tetragonal TaTiRu2 intermetallic [P4/mmm, tetragonal], (110)-oriented surface, 6.5 Å film
functional: PBE
remark: doubtful
near-Fermi-level density of states (DOS, window half-width ≈ 0.2 eV): 0.765 states/eV per atom

orthorhombic PdNiGe (palladium nickel germanide) [Pmn2_1, orthorhombic], (100)-oriented surface, 5.9 Å film
functional: r2SCAN
near-Fermi-level density of states (DOS, window half-width ≈ 0.2 eV): 0.587 states/eV per atom

hexagonal HfSi (hafnium monosilicide) [P6_3/mmc, hexagonal], (10-10)-oriented surface, 12.8 Å film
functional: PBEsol
remark: doubtful
near-Fermi-level density of states (DOS, window half-width ≈ 0.2 eV): 0.296 states/eV per atom

rhombohedral AgAl intermetallic [R-3m, rhombohedral], (10-11)-oriented surface, 10.2 Å film
functional: r2SCAN
remark: doubtful
near-Fermi-level density of states (DOS, window half-width ≈ 0.2 eV): 0.267 states/eV per atom

tetragonal YVRu2 intermetallic [P4/mmm, tetragonal], (110)-oriented surface, 8.7 Å film
functional: PBEsol
near-Fermi-level density of states (DOS, window half-width ≈ 0.2 eV): 0.927 states/eV per atom

orthorhombic ZrNiSi2 (zirconium nickel silicide) [Pmn2_1, orthorhombic], (010)-oriented surface, 11.4 Å film
functional: LDA
near-Fermi-level density of states (DOS, window half-width ≈ 0.2 eV): 0.482 states/eV per atom

cubic LiMg2Ga intermetallic [Fm-3m, cubic], (110)-oriented surface, 9.2 Å film
functional: LDA
remark: doubtful
near-Fermi-level density of states (DOS, window half-width ≈ 0.2 eV): 0.306 states/eV per atom

hexagonal ZrNiAl intermetallic [P-62m, hexagonal], (10-10)-oriented surface, 17.7 Å film
functional: PBEsol
near-Fermi-level density of states (DOS, window half-width ≈ 0.2 eV): 0.631 states/eV per atom

orthorhombic Ti2CuAl intermetallic [Pmmm, orthorhombic]
functional: r2SCAN
near-Fermi-level density of states (DOS, window half-width ≈ 0.2 eV): 0.874 states/eV per atom
mean Fermi speed: 3.296 10⁵ m/s

B33 ZrNi (110) surface, 9.3 Å film
functional: PBEsol
near-Fermi-level density of states (DOS, window half-width ≈ 0.2 eV): 0.814 states/eV per atom

rhombohedral CuAl3 intermetallic [R-3m, rhombohedral]
functional: PBEsol
remark: doubtful
near-Fermi-level density of states (DOS, window half-width ≈ 0.2 eV): 0.422 states/eV per atom
mean Fermi speed: 8.700 10⁵ m/s

L10 iron palladium
functional: RPBE
near-Fermi-level density of states (DOS, window half-width ≈ 0.2 eV): 0.612 states/eV per atom
mean Fermi speed: 4.850 10⁵ m/s
spin polarization around the Fermi energy: -57.23 %
maximum site-projected spin moment: 2.887 Bohr magnetons
experimental value: ordered moment 3.01 μB (for Fe, extrapolated from room temperature to 0 K, by neutron diffraction)

orthorhombic W3Ag2 intermetallic [Fmmm, orthorhombic], (010)-oriented surface, 6.7 Å film
functional: AM05
near-Fermi-level density of states (DOS, window half-width ≈ 0.2 eV): 0.603 states/eV per atom

tetragonal Hf2TaC3 (hafnium tantalum carbide) [I4/mmm, tetragonal], (001)-oriented surface, 13.7 Å film
functional: PBEsol
near-Fermi-level density of states (DOS, window half-width ≈ 0.2 eV): 0.186 states/eV per atom

hcp Mg [P63/mmc], (0001) surface, 10.3 Å film
functional: PBEsol
remark: doubtful: the k-mesh, or the interpolation on it, may be too coarse
near-Fermi-level density of states (DOS, window half-width ≈ 0.2 eV): 0.446 states/eV per atom

Pt2Mo-type VNi2 (001) surface [Immm, orthorhombic], 11.1 Å film
functional: PBEsol
near-Fermi-level density of states (DOS, window half-width ≈ 0.2 eV): 1.156 states/eV per atom

breithauptite (nickel monoantimonide), (10-10)-oriented surface, 13.8 Å film
functional: PBE
near-Fermi-level density of states (DOS, window half-width ≈ 0.2 eV): 0.640 states/eV per atom

HfSnSe4 [P2/m]
functional: rev-vdW-DF2
near-Fermi-level density of states (DOS, window half-width ≈ 0.2 eV): 0.280 states/eV per atom

1T-Nb2CS2 [P-3m1, trigonal], 2D form, 1 layer
functional: LDA
remark: doubtful: the k-mesh, or the interpolation on it, may be too coarse
near-Fermi-level density of states (DOS, window half-width ≈ 0.2 eV): 0.241 states/eV per atom

fluorite-type nickel disilicide (111) surface, 12.4 Å film
functional: vdW-DF2
near-Fermi-level density of states (DOS, window half-width ≈ 0.2 eV): 0.311 states/eV per atom

Au (gold), (001) thin film, about 10 Å thick, with Cu for the outermost Au
functional: RPBE
near-Fermi-level density of states (DOS, window half-width ≈ 0.2 eV): 0.312 states/eV per atom

Hf4ZrN5 [Immm], (010) surface, 9.0 Å film
functional: optB88-vdW
near-Fermi-level density of states (DOS, window half-width ≈ 0.2 eV): 0.434 states/eV per atom

orthorhombic Ta3CN2 (010) surface [Amm2, orthorhombic], 13.7 Å film
functional: PBE
near-Fermi-level density of states (DOS, window half-width ≈ 0.2 eV): 0.367 states/eV per atom

rhombohedral AgAl3 intermetallic [R-3m, rhombohedral], (010)-oriented surface, 5.8 Å film
functional: r2SCAN
near-Fermi-level density of states (DOS, window half-width ≈ 0.2 eV): 0.373 states/eV per atom

trigonal Pt2Al3 intermetallic [P-3m1, trigonal], (0001)-oriented surface, 5.2 Å film
functional: PBE
near-Fermi-level density of states (DOS, window half-width ≈ 0.2 eV): 0.318 states/eV per atom

hcp ruthenium metal (0001) surface, 17.2 Å film
functional: PBEsol
near-Fermi-level density of states (DOS, window half-width ≈ 0.2 eV): 1.007 states/eV per atom

hexagonal MoP (molybdenum monophosphide) [P-6m2, hexagonal], (11-20)-oriented surface, 4.9 Å film
functional: PBE
near-Fermi-level density of states (DOS, window half-width ≈ 0.2 eV): 0.392 states/eV per atom

Ti2GeSi3 [C2], (100) surface, 4.2 Å film
functional: PBEsol
near-Fermi-level density of states (DOS, window half-width ≈ 0.2 eV): 0.649 states/eV per atom

hexagonal Hf5Zr intermetallic [P-6m2, hexagonal], (11-20)-oriented surface, 9.5 Å film
functional: PBEsol
remark: doubtful
near-Fermi-level density of states (DOS, window half-width ≈ 0.2 eV): 0.799 states/eV per atom

monoclinic TiPtSTe3 [Pm, monoclinic]
functional: PBE+D3(BJ)
remark: doubtful
near-Fermi-level density of states (DOS, window half-width ≈ 0.2 eV): 0.207 states/eV per atom

monoclinic RhSi (rhodium monosilicide) [P2_1/c, monoclinic]
functional: PW91
remark: doubtful
near-Fermi-level density of states (DOS, window half-width ≈ 0.2 eV): 0.094 states/eV per atom

orthorhombic VWSi4 (vanadium tungsten silicide) [Cmmm, orthorhombic], (010)-oriented surface, 15.6 Å film
functional: PBE
near-Fermi-level density of states (DOS, window half-width ≈ 0.2 eV): 0.530 states/eV per atom